* tellurantimony (Sb2Te3): OFR2 heat of formation -0.11 eV per atom [observed: formation enthalpy -58.9 kJ/mol, or -0.122 eV per atom (at 298 K, by electromotive force measurements)]
* Bi2Hg3S2Cl8 in C2/m: r2SCAN+D3 heat of formation -0.93 eV per atom
* CdI2-type CoBr2: r2SCANh heat of formation -0.88 eV per atom [observed: formation enthalpy -220.9 kJ/mol (C6, 298 K)]
* LaAu in Pnma: PBE0 heat of formation -0.85 eV per atom
* perovskite BaZrS3: revPBE heat of formation -1.79 eV per atom
* LuMnO3 in P63cm: BEEF-vdW heat of formation -2.71 eV per atom
* NaAsS2 in P21/c: optB86b-vdW heat of formation -0.66 eV per atom
* L12 FePd3 in Pm-3m: HSE06+D3 heat of formation -0.30 eV per atom [observed: formation enthalpy -63.99 kJ/mol, or -0.1658 eV/atom (high-temperature direct synthesis calorimetry)]